DFT results

compound  symmetry  theory  result  experimental value
LiLuO2  I41/amd  HSE06  calculated least direct gap 5.75 eV; density 7.40 g/cm³  -
triclinic TiCCl5F3  P-1  r²SCAN+rVV10  calculated least direct gap 3.46 eV  -
K2NiF4-type Sr2SnO4  I4/mmm  r²SCANh  calculated least direct gap 4.89 eV; calculated band gap with spin-orbit coupling 4.51 eV; density 5.77 g/cm³; energy above competing phases 6 meV/atom  Sr2SnO4 (Cmce): optical gap 4.6 eV (roughly, at an unstated temperature, by optical absorption)
monoclinic Na3BN2  P21/c  r2SCAN  calculated least direct gap 2.34 eV  -
demicheleite-(I) (BiSI)  Pnma  HSE06  calculated least direct gap 2.45 eV  smallest direct gap 1.63 eV (room-temperature photoluminescence peak)
monoclinic NaN5  Cm  HSE06  calculated least direct gap 7.29 eV; density 1.94 g/cm³; energy above competing phases 134 meV/atom  -
MnCO3  R3  r²SCAN+U  calculated least direct gap 4.37 eV  -
triclinic CsInSn2Se6  P1  HSE06  calculated least direct gap 2.27 eV  -